Calculated properties

Formula & Space group & System & Method & Remark & Result & lab value \\
\hline
trigonal WNbS$_{3}$Te & P3m1 & under biaxial strain of +1.6% in the (0001) plane & PBE+D3(BJ) & - & calculated energy gap 0.00 eV & - \\
orthorhombic CoNiSi$_{2}$ & Pmn2$_{1}$ & under biaxial strain of -1.5% in the (100) plane & DFT-PBEsol & - & calculated energy gap 0.00 eV & - \\
MoTe$_{2}$ (molybdenum ditelluride) & - & nanosheet & revPBE & - & mean in-plane stiffness (2D Young's modulus) 76.97 N/m & - \\
YRu3SnSi & P-6m2 & +3.6% biaxial strain in the (0001) plane & DFT-r2SCAN & - & electron spin polarization in an energy window around E$_{F}$ -42.51 %; highest spin moment of any atom 0.503 μ_B & - \\
antiperovskite Sr3NSb & Pm-3m & - & DFT-PBEsol & - & calculated energy gap 0.18 eV & optical gap = 1.15 eV (at an unstated temperature, by diffuse reflectance, on a powder) \\
tetragonal Na$_{2}$FeCoAs$_{2}$ & P$\bar{4}$m2 & - & PET-OMat-S (machine-learned potential) & - & ΔH$_{f}$ -0.32 eV atom⁻¹ & - \\
orthorhombic Ti$_{2}$NbMoAl$_{12}$ & Pmmm & under biaxial strain of -0.5% in the (100) plane & PET-OMAD-S (machine-learned potential) & - & average volume per atom 15.3 Å³ per atom & - \\
rhombohedral CrFeO$_{3}$ & R32 & - & rigid-ion Morse (force field) & - & average volume per atom 9.7 Å³ per atom & - \\
Fe3PbSeO8 & Fdd2 & - & PBE+U & - & a 5.222 Å; lattice constant b 10.19 Å; unit-cell edge length c 26.55 Å & - \\
tetragonal LuPb$_{2}$SbO$_{6}$ & P4/mmm & - & DFT-r2SCAN & - & ΔH$_{f}$ -1.94 eV atom⁻¹ & - \\
Bi$_{3}$SbTe$_{6}$ & - & nanosheet, in-plane strain: -1.2%, biaxial & DFT-PBEsol & - & nearest-neighbor distance averaged over all atoms 3.028 Å; thickness between the outermost atoms 7.580 Å; smallest first-neighbour distance of antimony 2.935 Å; distance from Sb to its farthest first-shell neighbor 3.179 Å & - \\
monoclinic hafnium oxide & - & under biaxial strain of +2% in the (001) plane & DFT-PBE & - & average in-plane normal stress (+ tensile, − compressive) 7.664 GPa & - \\
rhombohedral AgBiSeTe & R3m & biaxially strained by +2.4% in the (11$\bar{2}$0) plane, cell otherwise fixed & HSE06@PBE & - & calculated energy gap 1.17 eV & - \\
wurtzite zinc oxide & - & +1.6% [1$\bar{1}$00] uniaxial strain, lateral dimensions fixed & Tersoff (force field) & - & lowest Γ-point phonon frequency excluding acoustic modes (imaginary reported as negative) 132.6 cm-1 & - \\
trigonal RuCoNiSi$_{6}$ & P3m1 & +2% [11$\bar{2}$0] uniaxial strain, lateral dimensions fixed & DFT-PBE & - & nearest-neighbor distance averaged over all atoms 2.347 Å; smallest first-neighbour distance of ruthenium 2.407 Å; distance from Ru to its farthest first-shell neighbor 2.516 Å & - \\
rhombohedral InAlO$_{3}$ & R3m & biaxially strained by -3% in the (11$\bar{2}$0) plane, cell otherwise fixed & AM05 & - & calculated min. direct gap 2.704 eV & - \\
half-Heusler NbCoSb & F-43m & +0.8% biaxial strain in the (001) plane & DFT-PBEsol & - & average volume per atom 17.3 Å³ per atom & - \\
rhombohedral MoRe$_{3}$S$_{4}$Te$_{4}$ & R3m & under biaxial strain of +1.5% in the (0001) plane & SevenNet-l3i5 (machine-learned potential) & - & strain energy per atom 2.118 meV atom⁻¹; average in-plane normal stress (+ tensile, − compressive) 0.988 GPa & - \\
trigonal MoVTe$_{2}$Se$_{2}$ & P3m1 & under biaxial strain of +1.5% in the (0001) plane & rev-vdW-DF2 & - & density of states within about 0.2 eV of the Fermi energy 0.299 states/eV per atom; electron spin polarization in an energy window around E$_{F}$ -45.50 %; highest spin moment of any atom 0.790 μ_B; strain energy per atom 5.011 meV atom⁻¹; average in-plane normal stress (+ tensile, − compressive) 2.274 GPa & - \\
In4Te2SeS & I-4m2 & +1.5% biaxial strain in the (001) plane & DFT-PBEsol & doubtful & strain energy per atom 3.617 meV atom⁻¹ & - \\
W$_{2}$Se$_{3}$Te & - & nanosheet, +1.5% in-plane uniaxial strain perpendicular to the shortest lattice vector & HSE06@PBE & doubtful & ionisation energy 5.33 eV & - \\
Cr2MoN3 & P-3m1 & - & DFT-PBE & doubtful: it includes the strain energy of another functional's geometry & ΔH$_{f}$ -0.49 eV atom⁻¹ & - \\
Hf3ZrO8 & P-4m2 & +0.5% uniaxial strain along [100] & DFT-PBE & - & unit-cell edge length c 10.48 Å; volumetric mass density 9.225 g/cc; nearest-neighbor distance averaged over all atoms 2.067 Å; smallest first-neighbour distance of zirconium 2.072 Å; distance from Zr to its farthest first-shell neighbor 2.080 Å; average strain perpendicular to the loading direction -0.171 % & - \\
orthorhombic Hf$_{2}$ZrSnO$_{8}$ & Pmm2 & - & DFT-PBEsol & - & calculated energy gap 2.57 eV & - \\
rock-salt titanium nitride & Fm$\bar{3}$m & - & LDA+SOC & - & density of states within about 0.2 eV of the Fermi energy 0.404 states/eV per atom; mean magnitude of the group velocity on the Fermi surface 7.284 10⁵ m/s & - \\
WMo₂ReS₈ (tungsten molybdenum rhenium sulfide) & Pmm2 & - & DFT-r2SCAN & doubtful: it includes the strain energy of another functional's geometry & ΔH$_{f}$ -0.83 eV atom⁻¹ & - \\
rhombohedral SnHfO$_{3}$ & R$\bar{3}$ & under biaxial strain of -1.5% in the (0001) plane & DFT-r2SCAN & - & calculated min. direct gap 3.533 eV & - \\
trigonal WMoSe$_{2}$Te$_{2}$ & P3m1 & biaxially strained by +2.25% in the (0001) plane, cell otherwise fixed & HSE06@PBE & doubtful: the step to a band edge, which was taken from another method's bands, may not hold here & calculated min. direct gap 0.772 eV & - \\
monoclinic CoNi$_{3}$GeSi$_{3}$ & Pm & at a pressure of 6 GPa & MACE-MPA-0 (machine-learned potential) & - & average volume per atom 11.9 Å³ per atom & - \\
rock-salt indium nitride & - & - & rVV10 & - & average volume per atom 13.3 Å³ per atom & InN (P63mc): volume = 15.39 Å³/atom (diffraction) \\
monoclinic Cd$_{4}$S$_{2}$SeTe & Cm & under biaxial strain of -1% in the (001) plane & PET-OMat-S (machine-learned potential) & - & strain energy per atom 1.113 meV atom⁻¹; average in-plane normal stress (+ tensile, − compressive) -0.620 GPa & - \\
orthorhombic ZrTiO$_{4}$ (zirconium titanate) & Pmma & biaxially strained by -4.5% in the (001) plane, cell otherwise fixed & AM05 & - & calculated min. direct gap 2.501 eV & unstrained ZrTiO4 (alloy, Pbcn): band gap = 3.65 eV (diffuse reflectance at room temperature) \\